Calculated properties

According to HSE06, MgYAuGa (space group F-43m) has a N(E) within ~0.2 eV of EF of 0.258 states/eV per atom and a ⟨vF⟩ of 10.59 10⁵ m/s. According to r2SCAN, LaInF4 (space group C2/c) has an atomic volume of 20.8 A^3/atom. At the SevenNet-l3i5 (machine-learned potential) level, SrPbF6 (space group R-3) shows a bulk modulus B0 of 27 GPa. According to r2SCAN, Fr5CuO2Po (space group P4/mmm) (under uniaxial strain of +1.5% in the [110] direction, other dimensions fixed) has a min. optical phonon freq. at Γ (imag. as negative) of 25.70 1/cm. At the MACE-MPA-0 (machine-learned potential) level, Ti4ZrN4 (space group I4/m) (-3% biaxial strain in the (001) plane) (remark: without LO-TO splitting) shows a highest optical phonon frequency at Γ of 628 1/cm. At the PET-OMAD-S (machine-learned potential) level, Ga2AsSb (space group P3m1) (pressurized to 4 GPa) shows a min. optical phonon freq. at Γ (imag. as negative) of 28.45 1/cm. At the SevenNet-l3i5 (machine-learned potential) level, Mg5ZnO6 (space group P-4m2) shows a heat of formation of -2.37 eV per atom. According to PBEsol, LiAg2SbS4 (space group I-4) (+1% strain applied along the [110] axis) has an E(ε) − E(0) of 0.319 meV atom⁻¹ and a stress along the uniaxial loading direction (positive for tension) of 0.450 GPa. According to r2SCAN+D3(BJ), TaSe2 (space group R-3m) (+2.25% shear strain between [1-100] and [11-20]) has a computed band-gap energy of 0.00 eV. In experiments on unstrained TaSe2 (P63/mmc), the band gap is 0 eV (a metal, no gap). According to rVV10, TiPH (space group F-43m) (remark: without LO-TO splitting) has a highest optical phonon frequency at Γ of 401 1/cm. At the PBEsol level, La6Sb3Se2S (space group C2/m) (-3% uniaxial strain along [010]) shows a min. optical phonon freq. at Γ (imag. as negative) of 59.04 1/cm. At the MACE-MPA-0+D3(BJ) (machine-learned potential) level, Cu2Bi2O2SSe (space group P4mm) (-2.4% strain applied along the [001] axis) shows an atomic volume of 16.2 A^3/atom. According to PBEsol, Cd2Al2O5 (space group Ima2) has an atomic volume of 11.1 A^3/atom. According to r2SCAN, CsLiSnBr2Cl4 (space group C2) has a computed band-gap energy of 3.06 eV. At the PBEsol level, Ba4Zn5Bi (space group C2/m) shows a crystal density of 6.177 g cm⁻³, an average nearest-neighbour interatomic distance of 2.897 Å, a lattice parameter a of 7.732 Å, a lattice parameter b of 10.23 Å, a c lattice constant of 7.715 Å and a lattice angle β of the conventional cell of 107.0 degrees. At the HSE06 level, Al2Ga2S5Se (space group C2) shows a mean distance between the aluminum site and the 6 closest atoms of 2.437 Å. According to HSE06, BaCO3 (space group R3m) (biaxially strained by -1% in the (0001) plane) has a computed band-gap energy of 6.27 eV. According to rVV10, WTa2S2Se4 (space group Cm) has a heat of formation of -0.80 eV per atom. According to r2SCAN, K3RbF8 (space group Immm) has an atomic volume of 16.9 A^3/atom. According to PET-OMAD-S (machine-learned potential), Sc3CuIn2Al3 (space group P-62m) has a min. optical phonon freq. at Γ (imag. as negative) of 111.8 1/cm. At the PET-OMat-S (machine-learned potential) level, HfNbTi2C4 (space group P2/m) (remark: without LO-TO splitting) shows a highest optical phonon frequency at Γ of 704 1/cm. According to r2SCAN, TiIrRhCd (space group I-4m2) (cell parameters taken from TiIrRhIn) has a min. optical phonon freq. at Γ (imag. as negative) of 128.1 1/cm. According to LDA, TaN2F4 (space group P-1) has a N(E) within ~0.2 eV of EF of 0.662 states/eV per atom. According to r2SCAN, Cu3AuI4 (space group P-43m) has a crystal density of 6.439 g cm⁻³, an average nearest-neighbour interatomic distance of 2.638 Å, a lattice parameter a of 6.135 Å, an average distance between Cu and its 4 nearest neighbours of 2.619 Å and an average distance between Au and its 4 nearest neighbours of 2.776 Å.